According to GGA-PBEsol, Zr2Se (P-3m1) has a theoretical band gap of 0.0 eV.
According to PBE0-1/3, Al4TiSnO10 (Amm2) has a theoretical band gap of 6.8 eV.
At the TASK level, Mg4TeSe3 (Pm-3m) (+2% biaxial strain in the (111) plane) shows a theoretical band gap of 3.1 eV.
At the DD-RSH-CAM+SOC level, orthorhombic RhAsS (Pca2_1, No. 29) shows a theoretical band gap of 1.7 eV. When RhAsS (phase not stated) is measured, the band gap is 1.2 eV.
According to HISS, B2 ruthenium monosilicide (sheared by +2.25% between the [110] and [001] axes) has a theoretical band gap of 0.0 eV. Experiment gives unstrained RuSi (P213) a band gap of 0.26 eV (electrical transport).
According to M08-HX, rock-salt BaTe (Fm-3m) has a theoretical band gap of 4.3 eV.
According to MS0, trigonal ordered K0.5Li0.5BeP (P-3m1, No. 164) has a theoretical band gap of 2.0 eV.
At the GW (G0W0@HSE06) level, rhombohedral silver hexafluorotantalate (R-3m, No. 166) shows a theoretical band gap of 7.8 eV.
At the DD-r2SCANH level, rhombohedral CaZn2SeO6 (R3, No. 146) shows a theoretical band gap of 4.8 eV.
At the r2SCAN0 level, trigonal SrSbBiO6 (P312, No. 149) (ε = +3% along [11-20], all other strain components zero) shows a theoretical band gap of 4.0 eV.
According to HISS+SOC, tetragonal BeLiVO4 (I-4, No. 82) has a theoretical band gap of 6.1 eV.
According to PBE0, monoclinic Cu2ZnSiSSe3 (Cm, No. 8) (biaxial ε∥ = -0.8%, (001) plane) has a theoretical band gap of 2.5 eV.